Simulation summary

Cd3S2Se (P3m1), -2% biaxial strain in the (0001) plane by DFT (PBE) (remark: without LO-TO splitting) => highest phonon wavenumber at q = 0 (without LO–TO splitting) 285 cm-1
CrGeTe3, sheet, -2.4% biaxial strain in its plane by DFT-LDA (remark: doubtful: the k-mesh, or the interpolation on it, may be too coarse) => magnetic moment 0.59 μB per atom
KLiTa₂O₆ (Cmmm) by DFT (PBE) => frequency of the lowest Γ-point optical mode (negative values denote imaginary frequencies) -208.9 cm-1, ε∞ (isotropic average) 5.375, orientationally averaged refractive index in the long-wavelength limit 2.318
Co2Pd (P-3m1), +1.5% biaxial strain in the (0001) plane by DFT-LDA => mean density of states in a window of roughly ±0.2 eV centred on EF 0.915 states/eV per atom, mean Fermi speed 3.598 10⁵ m/s, degree of spin polarisation around EF -58.78 %, largest on-site spin moment 1.694 μ_B, energy relative to the unstrained structure 7.735 meV/atom, ⟨σ∥⟩ (tension positive) 6.724 GPa
TaSbO₅ (Amm2) by r2SCAN meta-GGA (remark: doubtful: it includes the strain energy of another functional's geometry) => E_form -2.23 eV atom⁻¹
T′-praseodymium cuprate (I4/mmm), under biaxial strain of +2.4% in the (001) plane, other dimensions fixed by r2SCAN meta-GGA => mean density of states in a window of roughly ±0.2 eV centred on EF 0.460 states/eV per atom, degree of spin polarisation around EF 82.79 %, largest on-site spin moment 1.723 μ_B [experimental value: unstrained Pr2CuO4 (I4/mmm): ordered moment 0.4 μB (for Cu, neutron diffraction)]
Ca₂PbBr₆ (P-3m1) by LAK => electron effective mass m* 0.75 m_0
Pb2BiTaO6 (Fm-3m) by r2SCAN meta-GGA => atomic volume 15.5 Å³ per atom
TiC2O6 (C222) by PBE0 => calculated lowest direct band-gap energy E_dir 5.105 eV
B1 columbium carbide by DFT (PBE) => atomic volume 11.2 Å³ per atom [experimental value: volume 11.16 Å³/atom (diffraction)]
Ca₂HgSb (Fm-3m), (111) in-plane biaxial strain of +1% by DFT (PBE) => mean density of states in a window of roughly ±0.2 eV centred on EF 0.764 states/eV per atom, mean Fermi speed 5.557 10⁵ m/s
HfNb₂WN₄ (Pmm2) by PET-MAD-S 1.6 (machine-learned potential) (remark: without LO-TO splitting) => highest phonon wavenumber at q = 0 (without LO–TO splitting) 666 cm-1